Calculated properties

formula	symmetry	case	method	remark	ionization energy [eV]	measured
TbCuS2	P21/c, monoclinic	(102)-oriented surface, top layer Cu, then Tb, from the bulk band edges	DFT-r2SCAN	4f levels left out	4.8	-
ZnCoF6	R-3, rhombohedral	(10-11)-oriented surface, top layer half a layer of Zn, then F, from the bulk band edges	r2SCAN+U	-	10.3	-
Rh2O3(II)	-	(100)-oriented surface, top layer O, then Rh, from the bulk band edges	DFT-r2SCAN	-	5.0	-
C4H3KN2O4	C2/c, monoclinic	(100)-oriented surface, top layer 4 N, then OH, from the bulk band edges	DFT-HSE06	-	7.0	-
AgInGa4Te8	C2, monoclinic	(001)-oriented surface, top layer half a layer of Te, then Te and AgGa, from the bulk band edges	r2SCAN+rVV10	-	5.7	-
Ba2Mn2As2O	C2/m, monoclinic	(20-1)-oriented surface, top layer As, then Mn, from the bulk band edges	DFT-r2SCAN	-	4.4	-
Ca3Si2As4	P21/c	(010) surface, ending in Ca2As over As, from the bulk band edges	DFT-HSE06	-	4.6	-
SrBiO2Br	Cmcm, orthorhombic	(010)-oriented surface, top layer Br, then Sr, from the bulk band edges	DFT-HSE06	-	6.9	-
ZnH2Se2O8	P21/c	(001) surface, ending in O over H, O (out of SeO), Se (out of SeO), O and O, from the bulk band edges	DFT-HSE06	-	9.5	-
Sr2Cu2ZnO2S2	I4/mmm, tetragonal	(103)-oriented surface, top layer ZnO, then Sr, from the bulk band edges	DFT-HSE06	-	4.3	-
BiSiTe3	R-3	(01-15) surface, ending in Te over Te, Bi, Si and Te, from the bulk band edges	DFT-HSE06	-	5.2	-
HgBeTe2	I-42d, tetragonal	(101)-oriented surface, top layer half a layer of Te, then Hg, from the bulk band edges	r2SCAN+rVV10	-	5.5	-
Ag3In2(PO4)3	C2/c, monoclinic	(010)-oriented surface, top layer half a layer of Ag4O4, then 2 O, from the bulk band edges	DFT-r2SCAN	-	6.6	-
Y2MgMnO6	C2/m, monoclinic	(111)-oriented surface, top layer O, then O and O, from the bulk band edges	r2SCAN+U	-	6.7	-
ordered Hf0.5Zr0.5O2	I41/a, tetragonal	(114)-oriented surface, top layer 4 O, then HfZr, from the bulk band edges	DFT-HSE06	-	9.0	-
C4H14Br4N2Pb	P-1	(001) surface, ending in 2 Br over 2 Pb, 2 Br, 2 H, 2 H and N, from the bulk band edges	DFT-HSE06	-	6.4	-
BaY2S4	Pnma, orthorhombic	(001)-oriented surface, top layer S, then BaS, from the bulk band edges	r2SCAN+rVV10	-	5.8	-
CaMg3SiN4	I41/a, tetragonal	(101)-oriented surface, top layer Mg, then Mg (out of MgN), MgN, N (out of MgN) and CaMg, from the bulk band edges	DFT-HSE06	-	3.8	-
Pb4ZrTi3O12	I4mm, tetragonal	(100)-oriented surface, top layer half a layer of Pb4O4, then ZrTi3O8, from the bulk band edges	DFT-HSE06	-	5.7	-
monoclinic Mo8O23	P2/c, monoclinic	(010)-oriented surface, top layer half a layer of O, then 4 Mo, from the bulk band edges	r2SCAN+U	-	6.3	-
ordered Hg0.25Cd0.75Se	P-43m, cubic	(110)-oriented surface, top layer HgCdSe2, then Cd2Se2, from the bulk band edges	DFT-HSE06	-	6.2	-
GeS	P4/nmm	(101) surface, ending in S over Ge, from the bulk band edges	r2SCAN+rVV10	-	5.0	GeS (orthorhombic layered, Pnma): ionisation energy 5.74 eV (XPS)
CsN3O4	Pca21, orthorhombic	(010)-oriented surface, top layer O, then N, from the bulk band edges	DFT-HSE06	-	7.8	-
Sc2GeTe4	C2/m, monoclinic	(40-1)-oriented surface, top layer half a layer of Ge, then Te, from the bulk band edges	DFT-HSE06	-	5.0	-